First-principles data

| Formula | Symmetry | Case | Functional | Remark | Calculated smallest direct gap [eV] | lab value |
|---|---|---|---|---|---|---|
| monoclinic NbTaO₅ | #11 | +3.38% [100]/[010] shear strain | DFT (PBEsol) | - | 2.666 | - |
| WMoSe2Te2 | P3m1 | at 1 GPa | HSE06@PBE | - | 1.797 | - |
| monoclinic ZrHfS₄ | #10 | under biaxial strain of -2% in the (100) plane | PBE0@PBE | - | 2.414 | - |
| Y2In3N5 | Immm | - | DFT (PBEsol) | - | 0.410 | - |
| orthorhombic titanium orthosilicate (TiSiO₄) | #65 | same cell size and shape as SnSiO₄ | HSE03 | - | 2.256 | - |
| cubic LaAgCs₂Cl₆ | #225 | - | PBE0@PBE | - | 6.696 | - |
| orthorhombic TiSc₂BaO₆ | #44 | - | PBE+U | - | 3.205 | - |
| tetragonal germanium dioxide (GeO₂) | #136 | same cell size and shape as TiO₂ | HSE06 hybrid DFT | - | 2.110 | unstrained GeO2 (rutile, P42/mnm): band gap = 4.6 eV (single crystal, spectroscopic ellipsometry) |
| tetragonal Sn₂CaPbO₆ | #123 | - | DFT-LDA | - | 2.574 | - |
| cubic InAgNa₂F₆ | #225 | - | HSE06@PBE | - | 2.730 | - |
| BiSbSTe₂ | - | nanosheet, -0.5% equibiaxial in-plane strain | HSE06 hybrid DFT | - | 1.496 | - |
| cubic Ga₄CdZnO₈ | #216 | under biaxial strain of -4.5% in the (001) plane | HSE06@PBE | - | 3.685 | - |
| cubic thallium bromide (TlBr) | #216 | - | HSE06@PBE | - | 3.840 | TlBr (CsCl structure, Pm-3m): smallest direct gap = 3.02 eV (4.2 K, X6+ to X6-) |
| cubic Sn₂SiN₄ | #227 | - | DFT (PBEsol) | - | 1.506 | - |
| trigonal InAgBr₂ | #164 | (0001) biaxial strain, ε∥ = +4.5%, ε⊥ = 0 | B3LYP | - | 2.921 | - |
| Ga3PAs2 | P3m1 | +0.75% shear strain between [0001] and [1-100] | HSE06@PBE | - | 1.278 | - |
| rutile hafnium oxide | #136 | - | mBJ | - | 5.600 | HfO2 (monoclinic, P21/c): smallest direct gap = 5.61 eV (powder, 300 K, diffuse reflectance) |
| monoclinic HgCd₇Te₈ | #8 | - | DFT (PBEsol) | - | 0.463 | - |
| hexagonal lithium bismuthide (Li₃Bi) | #194 | -2.4% [0001] uniaxial strain, lateral dimensions fixed | PBE0 | - | 2.243 | - |
| Al3P2As | P3m1 | - | PBE0@PBE | - | 3.935 | - |
| monoclinic GeSi₃O₈ | #12 | under biaxial strain of +0.75% in the (100) plane | HSE06@PBE | - | 5.763 | - |
| Sn3C5 | - | sheet | DFT (PBEsol) | doubtful: the gap is so narrow that the bands may be crossed or inverted | 0.065 | - |
| rhombohedral Sc₄Y₃N₇ | #166 | ordered R3̄m structure with 14% unlike-atom pairs | HSEsol | - | 1.560 | - |
| trigonal Mg₄GeSiO₈ | #156 | under biaxial strain of -1.5% in the (0001) plane | DFT (PBE) | - | 3.878 | - |
| trigonal PbGe₂Se₃ | #164 | - | r2SCAN meta-GGA | doubtful: the gap is so narrow that the bands may be crossed or inverted | 0.137 | - |
| orthorhombic Pb₂TiO₆ | #21 | - | DFT (PBEsol) | - | 1.425 | - |
| rhombohedral sodium metaphosphate (NaPO₃) | #160 | same cell size and shape as AgPO₃ | r2SCAN meta-GGA | - | 3.684 | - |
| orthorhombic PbGePBr | #31 | under biaxial strain of -2% in the (010) plane | HSE06@PBE | - | 1.487 | - |
| rhombohedral In₃BiO₆ | #146 | - | BLYP | - | 2.221 | - |
| LiPSe2 | Cm | - | DFT-LDA | - | 0.193 | - |
| trigonal SnSi₄C₅ | #156 | - | DFT (PBE) | - | 2.519 | - |
| wurtzite GaP | P63mc | - | DFT (PBEsol) | - | 1.296 | GaP (P63mc): band gap = 2.19 eV (nanostructure, film, 10 K, photoluminescence excitation) |